First-principles data

With DFT (r2SCAN), we obtain for Zn3Be3S5Se [P3m1] (biaxial ε_∥ = +1%, (0001) plane) a volume of 17.7 Å³ per atom. Calculations on Ga2CuPt [I-4m2] with SCAN yield a density of states within about 0.2 eV of the Fermi level of 0.197 states/eV per atom and a mean Fermi velocity of 9.175 10⁵ m/s. With r2SCANh+SOC, we obtain for Zn2Y2Cu2As3P [Cm] (-1% biaxial strain in the (001) plane) a calculated smallest direct gap of 0.404 eV, an energy relative to the unstrained cell of 1.644 meV/atom and a mean in-plane stress, positive in tension of -1.398 GPa. Calculations on 1T-ZrTe2 (uniaxial [11-20] strain of +3%) with r2SCAN+D3(BJ) yield a lowest optical phonon at the zone centre (negative if imaginary) of 103.9 cm⁻¹. With DFT (r2SCAN), we obtain for MgCd3 [I4/mmm] a density of states within about 0.2 eV of the Fermi level of 0.356 states/eV per atom, a Drude plasma energy (mean over directions) of 9.230 eV, a Drude plasma energy (in the basal plane) of 9.177 eV, a Drude plasma energy (along c) of 9.334 eV, a resistivity times mean free path, ρλ (mean over directions) of 8.387 10⁻¹⁶ Ω m² and a resistivity times mean free path, ρλ (in the basal plane) of 8.548 10⁻¹⁶ Ω m². Calculations on RbCsO2Cl [Cm] with SOGGA yield an energy of formation of -1.25 eV per atom. With DFT (LDA), we obtain for Pd3NbMg2 [P4/mmm] a density of states within about 0.4 eV of the Fermi level of 0.456 states/eV per atom. With DFT (r2SCAN), we obtain for Y2S2Te [Immm] a highest zone-centre vibration of the computed cell of 318.5 cm⁻¹. Calculations on Cu2LiBa [R3m] with SevenNet-l3i5 (machine-learned potential) yield an energy of formation of -0.07 eV per atom. With rMS-RPBEl, we obtain for BiInScO2 [I4mm] (biaxial ε_∥ = +1.2%, (001) plane) a density of states within about 0.2 eV of the Fermi level of 0.226 states/eV per atom, an energy relative to the unstrained cell of 2.405 meV/atom and a mean in-plane stress, positive in tension of 1.994 GPa. With DFT (r2SCAN), we obtain for cubic antiperovskite Mg3NSb a volume of 16.3 Å³ per atom. Calculations on antifluorite Rb2O with DFT-PBEsol yield a volume of 25.1 Å³ per atom. Experimentally, Rb2O (Fm-3m) has a volume of 25.52 Å³/atom (diffraction).